First-principles data

Within CHGNet 0.3.0 (machine-learned potential), hcp Tm (biaxially strained by +1.5% in the (0001) plane) is found to have an energy relative to the unstrained cell of 2.657 meV/atom and a mean in-plane stress, positive in tension of 1.026 GPa. InNbS4 (space group I-4) was studied in PBEsol, where its hole mass (harmonic mean over directions) equals 0.920 m_e, its shear modulus (Hill average) equals 9.51 GPa, its Young's modulus (Hill average) equals 23.18 GPa, its elastic constant C11 equals 22.42 GPa and its elastic constant C12 equals 2.64 GPa. β-BMn (biaxially strained by +4.5% in the (001) plane) was studied in PBE, where its density of states within about 0.2 eV of the Fermi level equals 0.426 states/eV per atom, its spin polarisation near the Fermi level equals 21.02 % and its largest spin moment on one atom equals 2.003 μB. ClFOPb2 (space group Cmme) (biaxially strained by +1.6% in the (001) plane) was studied in MACE-MPA-0 (machine-learned potential), where its volume equals 22.8 Å³ per atom. When unstrained ClFOPb2 (Cmme) is measured, the volume is 20.66 Å³/atom (diffraction).